First-principles data

molybdenum diboride (P6₃/mmc) was studied in DFT (r2SCAN), where its compression modulus equals 294 GPa. In the lab, MoB2 (R-3m) shows a bulk modulus of 314 GPa (powder, synchrotron XRD in diamond anvil cell to 24.1 GPa).
Within DFT (PBEsol), Ni₃Pt₃Fe₂ (Pmmm) is found to have an enthalpy of formation of -0.16 eV per atom.
RuV₃ (Fm3̄m) was studied in DFT (PBEsol), where its lowest optical-branch frequency at the BZ center (negative for an imaginary mode) equals 245.2 cm-1.
CoFeGeSi (P2₁) was studied in PET-OMat-S (machine-learned potential), where its VRH shear modulus G equals 93.75 GPa, its Hill Young's modulus EH equals 238.9 GPa, its ν (Hill average) equals 0.274, its longitudinal sound velocity vl (polycrystalline) equals 6.285 km/s, its S-wave velocity of the polycrystalline material equals 3.506 km/s and its ΘD (elastic) equals 511.5 K.
Within DFT (PBEsol), wurtzite magnesium telluride (biaxial ε∥ = +1%, (112̄0) plane) is found to have a strain energy per atom of 1.037 meV atom⁻¹ and a direction-averaged in-plane stress σip (positive for tension) of 0.515 GPa.
Within AM05, Fe7Pt8Mn (Cmmm) is found to have a total magnetic moment per atom of 1.64 μB/atom.
t-tellurium (uniaxial strain ∥ [11̄00]: +1.2%) was studied in DFT (PBEsol), where its a equals 4.333 angstrom, its unit-cell parameter c equals 5.928 angstrom, its theoretical density equals 6.643 g/cm³, its mean nearest-neighbor separation equals 2.900 angstrom, its shortest Te–neighbor distance in the first coordination shell equals 2.899 angstrom and its d_max from Te to its first coordination shell equals 2.902 angstrom. Experimentally, unstrained Te (A8, P3121) has a = 4.46, c = 5.93 Å. Experimentally, unstrained Te (hexagonal chains, P3121) has a density of 6.25 g/cm³ (298 K).
Within rSCAN, VSi (Cmmm) (remark: doubtful: it includes the strain energy of another functional's geometry) is found to have an enthalpy of formation of -0.31 eV per atom.
Within DFT (LDA), ordered Ga₀.₇₅Al₀.₂₅P (P3m1) (uniaxial strain ∥ [0001]: -1%) (remark: doubtful) is found to have a CBM effective mass of 0.17 m_e.
Within DFT (PBEsol), Li2O (Fm-3m) (-0.8% biaxial strain in the (111) plane) is found to have an a of 4.568 angstrom, a theoretical density of 2.083 g/cm³, a mean nearest-neighbor separation of 1.973 angstrom, a shortest O–neighbor distance in the first coordination shell of 1.973 angstrom, a d_max from O to its first coordination shell of 1.993 angstrom and an out-of-plane strain normal to (111) of 0.431 %. In the lab, unstrained Li2O (Fm-3m) shows a density of 2010 kg/m³ (298 K, theoretical density). In the lab, unstrained Li2O (antifluorite, Fm-3m) shows a = 4.619 Å.
Within DFT (PBEsol), FeCdSe₂ (Cm) ([001], [010] shear strain component = +1.5%) is found to have a mean nearest-neighbor separation of 2.446 angstrom, a shortest Se–neighbor distance in the first coordination shell of 2.392 angstrom and a d_max from Se to its first coordination shell of 2.624 angstrom.
Within DFT (PBEsol), NiCoFe₂ (P4/mmm) (uniaxial strain ∥ [100]: -1.5%) is found to have an atomic volume of 10.8 A^3/atom.